Formula	Space group	Case	expt.	Theory	Remark	Result
Pb2RuTaO6	P4/mmm	-	-	GGA-PBE	-	electronic density of states near the Fermi level (within about 0.2 eV) 0.343 states/eV per atom; spin polarisation near the Fermi level -30.57 %; largest local spin magnetic moment μ_spin 0.543 μ_B
cubic Li₃Cu	Pm-3m	-	-	r²SCAN	-	electronic density of states near the Fermi level (within about 0.2 eV) 0.345 states/eV per atom
tetragonal InH₂F	P4/mmm	-0.75% uniaxial deformation along [001]	-	LDA	-	electronic density of states near the Fermi level (within about 0.2 eV) 0.069 states/eV per atom; energy difference ΔE with respect to the unstrained lattice 0.663 meV per atom; applied uniaxial stress (σ > 0 for tension) -1.955 GPa
MgSiPAs	R3m	-	-	GGA-PBEsol	-	electronic density of states near the Fermi level (within about 0.2 eV) 0.367 states/eV per atom; mean Fermi velocity ⟨v_F⟩ 3.567 10⁵ m/s
tetragonal BaMn₂Sb₂	I4/mmm	-	ordered moment = 3.83 μB (tetragonal ThCr2Si2-type, single crystal, for Mn, 6 K, single-crystal neutron diffraction)	LDA	not the ground state	electronic density of states near the Fermi level (within about 0.2 eV) 1.005 states/eV per atom; spin polarisation near the Fermi level -32.62 %; largest local spin magnetic moment μ_spin 3.134 μ_B
LuYOsAg	F-43m	-	-	PBEsol+SOC	-	electronic density of states near the Fermi level (within about 0.2 eV) 0.530 states/eV per atom; mean Fermi velocity ⟨v_F⟩ 5.622 10⁵ m/s
tetragonal TaSbSe₅	I4mm	-	-	RPBE	-	electronic density of states near the Fermi level (within about 0.2 eV) 0.436 states/eV per atom
orthorhombic NiCdSn₈	C222	-	-	GGA-PBEsol	-	electronic density of states near the Fermi level (within about 0.2 eV) 0.477 states/eV per atom